Calculated properties

| crystal | space group | system | method | result | experiment |
|---|---|---|---|---|---|
| Cl4 Cs2 Mg1 (100) | I4/mmm | 7.6 Å film | r2SCAN | computed Eg (direct) 5.006 eV | - |
| lithium orthoantimonate (Li3SbO4) | P2/c | (110) face, 7.6 Å film | r2SCAN | computed Eg (direct) 2.002 eV | - |
| Ce1 N2 Sr1 | R-3m | - | TASK | computed Eg (direct) 1.885 eV | - |
| As2 Ge2 K1 Na1 (11-20) | P3m1 | 5.7 Å film | HSE06 | computed Eg (direct) 1.700 eV | - |
| Na2 O3 Ti1 | - | (001) thin film, about 8 Å thick, with Li for the outermost Na | HSE06 | computed Eg (direct) 5.311 eV | - |
| Cs1 Sb1 Sn1 (010) | C2/m | 8.9 Å film | r2SCAN+SOC | computed Eg (direct) 0.575 eV | - |
| Hf1 S2 Se2 Zr1 | Pm | 2D slab, 1 layer | r2SCAN+D3(BJ) | computed Eg (direct) 1.089 eV | - |
| α-cristobalite SiO2 | P41212 | - | HSE06 | computed Eg (direct) 7.421 eV | SiO2 (P42/mnm): optical gap 8.75 eV (single crystal, 290 K, optical absorption threshold) |
| Br3 K2 Tl1 | Immm | - | HSE12 | computed Eg (direct) 4.854 eV | - |
| Cd2 Cu1 Ga1 S4 (010) | Cm | 7.8 Å film | HSE06 | computed Eg (direct) 2.107 eV | - |
| Al3 As2 P1 (010) | Imm2 | 6.0 Å film | LDA | computed Eg (direct) 0.516 eV | - |
| germanium monosulfide (GeS) | P63mc | 2D slab, 2 layers | rev-vdW-DF2 | computed Eg (direct) 1.871 eV | bulk GeS (Pnma): smallest direct gap 1.6 eV (single crystal, room-temperature absorption) |
| cesium hexachloroselenate (Cs2SeCl6) | Fm-3m | (110) face, 10.9 Å film | MS0 | computed Eg (direct) 3.091 eV | - |
| Pb3 S4 Sn1 (10-10) | R-3m | 3.6 Å film | LDA | computed Eg (direct) 0.774 eV | - |
| Po3 Ra2 Sr1 (10-10) | P-3m1 | 8.7 Å film | HSE06 | computed Eg (direct) 1.685 eV | - |
| pyrite-type magnesium ditelluride (110) | - | 7.4 Å film | revTPSS | computed Eg (direct) 1.121 eV | - |
| Be1 S2 Zn1 (100) | Pna21 | 6.2 Å film | HSE06 | computed Eg (direct) 4.333 eV | - |
| Cd2 Mg1 S1 Se2 (100) | Immm | 7.8 Å film | PBEsol | computed Eg (direct) 0.326 eV | - |
| Cd1 Pb3 Sn1 Te5 | Cm | - | HSE06 | computed Eg (direct) 0.955 eV | - |
| strontium hydride iodide (SrHI) | P4/nmm | 2D slab, 2 layers | rVV10 | computed Eg (direct) 3.697 eV | - |
| FrLuSe2 | R-3m | (11-20) surface, 10.3 Å film | HSE06 | computed Eg (direct) 2.518 eV | - |
| Hf4ZrS4Se6 | Cm | sheet, 2 layers | r2SCAN+D3(BJ) | computed Eg (direct) 1.020 eV | - |
| indium phosphide (InP) | P42/mnm | (001) face, 18.7 Å film | HSE06 | computed Eg (direct) 1.481 eV | bulk InP (cubic (-43m), F-43m): band gap 1.35 eV |
| Hg2 Mg1 Se1 Te2 (010) | Cm | 9.0 Å film | PBEsol | computed Eg (direct) 1.167 eV | - |
| As2 Cd1 Sr2 (100) | Cmc21 | 6.6 Å film | r2SCAN+D3(BJ)-ATM | computed Eg (direct) 0.648 eV | - |
| Rb2 Se4 Sn2 Sr1 (010) | C2/m | 4.2 Å film | PBEsol | computed Eg (direct) 1.227 eV | - |
| BiVO4 | Pbcn | - | HSE06 | computed Eg (direct) 3.940 eV | - |
| lithium iodide (LiI) | Fm-3m | (110) face, 6.3 Å film | HSE06 | computed Eg (direct) 4.182 eV | bulk LiI (Fm-3m): band gap 5.9 eV |
| Ga2 In6 Se7 Te1 | Cm | 2D slab, 2 layers | HSE06+D3 | computed Eg (direct) 1.872 eV | - |
| As2 Ba1 Hf1 (11-20) | R-3m | 8.0 Å film | HISS+SOC | computed Eg (direct) 0.949 eV | - |
| AcZnPO | P4/nmm | - | HSE06 | computed Eg (direct) 1.290 eV; direction-averaged hole mass mh (harmonic mean) 0.402 mₑ | - |
| Be2 Se1 Te1 (110) | I-42d | 5.7 Å film | HSE06 | computed Eg (direct) 2.264 eV | - |